Simulation summary

Task: estimate the SOGGA11 result for Zn substituting for Au (site 1 of 3) in Mg4YAu5 [P4/mmm] (1 in 20).
Answer: substitution energy E_sub 0.8 eV

Q: What does PBEsol+D3(BJ) give for a neutral Au vacancy defect in orthorhombic Rb₄AuBr₃ [Cmmm, #65] (32-atom host supercell)?
A: The calculated max. energy gap near EF is 2.959 eV and the calculated highest occupied to lowest unoccupied eigenvalue gap is 0.039 eV.

Q: What does optB86b-vdW give for the (11-20) surface of InGa4NAs4 [R3m] (7.8 Å film) (remark: doubtful: it includes the strain energy of another functional's geometry)?
A: The surface energy is 0.7 J/m^2.

Task: estimate the DFT-PBEsol result for a neutral Fe vacancy defect in orthorhombic FeCr₂O₄ [Cmcm, #63] (pure-element reservoirs, 42-atom supercell).
Answer: formation enthalpy -1.5 eV

Task: estimate the DFT (r2SCAN) result for the (11-20) surface of BaZrP2 [R-3m] (5.9 Å film).
Answer: work function φ 3.4 eV

Task: estimate the r2SCAN+rVV10 result for the (110) surface of Ni2AgAl3 [P4/mmm] (4.1 Å film).
Answer: work function φ 4.6 eV

Q: What does HSE03 give for a (110)-oriented surface of tetragonal ordered BeSe₀.₅Te₀.₅ [I4̄2d, #122] (11.4 Å thin film) (remark: doubtful: it includes the strain energy of another functional's geometry)?
A: The surface energy is 0.5 J/m^2.

Q: What does mBEEF give for a Bi atom occupying a Sb lattice site in hexagonal LaNiSb [P6₃/mmc, #194] (substituted fraction x = 1/8)?
A: The N(E) within ~0.4 eV of EF is 0.505 states/eV per atom.

Q: What does hybrid DFT (HSE06) give for a S atom occupying an O lattice site (next to 4 Y) in rhombohedral Y₆TaO₁₂ [R3̄, #148] (8.33% S doping)?
A: The N(E) within ~0.4 eV of EF is 0.138 states/eV per atom.

Q: What does SCAN+rVV10 give for a (010)-oriented surface of monoclinic SnGeBi₂Se₅ [Cm, #8] (5.8 Å thin film) (remark: doubtful: it includes the strain energy of another functional's geometry)?
A: The surface energy is 0.2 J/m^2.

Task: estimate the hybrid DFT (HSE06) result for orthorhombic YCuHf₂N₄ [Cmcm, #63].
Answer: atomic volume 12 A^3/atom

Q: What does r2SCAN+rVV10 give for the (110) surface of Sr2Mn2SnO8 [C2/m] (15.5 Å film) (remark: doubtful: it includes the strain energy of another functional's geometry)?
A: The surface energy is 1.0 J/m^2.

Task: estimate the DFT (r2SCAN) result for monoclinic Pd₂Ni₃ [Pm, #6].
Answer: N(E) within ~0.4 eV of EF 0.891 states/eV per atom, spin polarisation of the electronic states near the Fermi level -66.21 % and largest on-site spin moment 1.005 μB

Q: What does hybrid DFT (HSE06) give for a slab cut parallel to the (112̄0) plane of ScPdSi (~11 Å thick, indexed on the ordered crystal's axes, outermost Pd replaced by Au)?
A: The N(E) within ~0.2 eV of EF is 0.391 states/eV per atom.

Q: What does DFT (r2SCAN) give for a (010)-oriented surface of orthorhombic Sr₂PdAuIn₄ [Amm2, #38] (6.8 Å thin film)?
A: The average nearest-neighbor distance ⟨dNN⟩ is 2.896 angstrom, the distance between the top and bottom atomic planes of the slab is 4.824 angstrom and the smallest interatomic separation is 2.732 angstrom.

Task: estimate the r2SCANh result for a neutral Ti-on-Zr antisite defect (site 2 of 2) in trigonal Zr₂TiSn₂Se₁₀ [P3m1, #156] (45-atom host supercell).
Answer: calculated max. energy gap near EF 0.866 eV and calculated highest occupied to lowest unoccupied eigenvalue gap 0.866 eV

Q: What does DFT-PBEsol give for La2AlSi [Pmc21]?
A: The N(E) within ~0.4 eV of EF is 0.914 states/eV per atom.

Q: What does DFT (r2SCAN) give for a Sn atom occupying an Al lattice site (site 2 of 3) in monoclinic Ga₅Al₃N₇P [Cm, #8] (substituted fraction x = 1/6)?
A: The cell parameter a is 12.16 angstrom, the b lattice parameter is 3.264 angstrom, the cell length c is 11.30 angstrom, the average of the 4 shortest interatomic distances from the doping site is 2.172 angstrom and the relative change in volume per atom is 3.270 %.

Q: What does r2SCAN+rVV10 give for a Cu atom occupying a Ge lattice site in trigonal GeSb₄S₇ [P3̄m1, #164] (substituted fraction x = 1/4) (remark: doubtful)?
A: The substitution energy E_sub is 0.4 eV.

Q: What does hybrid DFT (HSE06) give for a neutral Mg vacancy defect (next to 2 Ga and 10 Mg) in hexagonal Mg₁₄GaSn [P6̄m2, #187] (pure-element reservoirs, 32-atom supercell) (remark: doubtful: it includes the strain energy of another functional's geometry)?
A: The formation enthalpy is 0.7 eV.

Task: estimate the hybrid DFT (HSE06) result for a (100)-oriented surface of monoclinic K₂CdCl₄ [C2/m, #12] (5.7 Å thin film).
Answer: calculated smallest direct gap 5.080 eV

Q: What does DFT (LDA) give for hexagonal La₃NiSn [P6₃/mmc, #194]?
A: The N(E) within ~0.2 eV of EF is 1.148 states/eV per atom.

As measured, undoped LuVO4 (I41/amd) has a band gap of 3.87 eV (luminescence excitation spectra).
Q: What does DFT-PBEsol give for a Pt atom occupying a vanadium lattice site in scheelite-type LuVO₄ [I4₁/a, #88] (substituted fraction x = 1/4)?
A: The calculated max. energy gap near EF is 0.989 eV and the calculated highest occupied to lowest unoccupied eigenvalue gap is 0.000 eV.

Q: What does HSE06+D3(BJ) give for a neutral Mo-on-vanadium antisite defect (site 1 of 2) in orthorhombic V₂TiMoS₈ [Pmm2, #25] (24-atom host supercell)?
A: The N(E) within ~0.4 eV of EF is 0.125 states/eV per atom, the spin polarisation of the electronic states near the Fermi level is -6.37 %, the net spin magnetization integrated over the cell is 4.533 μB and the largest on-site spin moment is 1.168 μB.

Task: estimate the PET-MAD-S 1.6 (machine-learned potential) result for rhombohedral ordered In₀.₄Al₀.₆P₀.₈Sb₀.₂ [R3m, #160].
Answer: atomic volume 24 A^3/atom

Task: estimate the HISS result for TiRhPtZn [I-4m2].
Answer: N(E) within ~0.2 eV of EF 0.263 states/eV per atom and avg. Fermi velocity vF 7.750 10⁵ m/s

Task: estimate the DFT-PBEsol result for orthorhombic Sc₄Cu₄Al₄In₃Sn [Immm, #71].
Answer: N(E) within ~0.4 eV of EF 0.492 states/eV per atom, G_Hill 56.21 GPa, modulus of elasticity (Hill average) 140.1 GPa, largest normal-mode wavenumber at the simulation cell's Brillouin-zone center 333.1 1/cm, energy of mixing ΔE_mix (reference states: ScCuAlSn and ScCuAlIn, both in space group Pmmm) -3.264 meV per atom and VRH Poisson's ratio 0.246

Task: estimate the MACE-MPA-0 (machine-learned potential) result for a (110)-oriented surface of monoclinic MgAl₂GeO₆ [C2/c, #15] (12.5 Å thin film).
Answer: surface energy 0.9 J/m^2

Q: What does DFT-PBEsol give for a slab cut parallel to the (110) plane of Hf₂Pt₃Pd (around 7 angstroms thick, outermost palladium swapped out for rhodium)?
A: The average nearest-neighbor distance ⟨dNN⟩ is 2.695 angstrom, the out-of-plane distance between the outermost atoms is 4.757 angstrom and the distance from a substituted site to the nearest host atom in the film is 2.595 angstrom.

Q: What does hybrid DFT (HSE06) give for triclinic CuMnGaSeS₂ [P1, #1] (remark: not the ground state; doubtful: it includes the strain energy of another functional's geometry)?
A: The formation energy from the elements is -0.8 eV atom⁻¹.

Task: estimate the rVV10 result for Se substituting for Te (site 4 of 4) in TaV3Te8 [P-6m2] (1 in 24).
Answer: N(E) within ~0.4 eV of EF 0.663 states/eV per atom, spin polarisation of the electronic states near the Fermi level -5.78 %, net spin magnetization integrated over the cell 8.673 μB and largest on-site spin moment 1.036 μB

Task: estimate the hybrid DFT (HSE06) result for the (001) surface of γ-MnO2 [C2/m] (19.6 Å film) (remark: not the ground state).
Answer: surface energy 0.9 J/m^2